Calculated properties

Experimentally, SiO2 (C2/c) has a = 7.146, b = 12.392, c = 7.178 Å (single crystal, single-crystal X-ray diffraction, on the paper's own axes). Experimentally, unstrained SiO2 (α tridymite, C2/c) has a density of 2270 kg/m³. Calculations on coesite (SiO2) (-1% isotropic strain within the (100) plane) with r2SCAN yield a lattice parameter a of 7.165 Å, a cell length b of 12.28 Å, a cell parameter along the c axis of 7.065 Å, a ρ of 2.943 g/cm³, a mean nearest-neighbor separation of 1.607 Å and a shortest center-to-vertex distance in the Si coordination polyhedron of 1.592 Å. With r2SCAN-L, we obtain for monoclinic C8H10Se4 (No. 4) a harmonic average of the effective mass of holes over crystal directions of 1.881 m₀.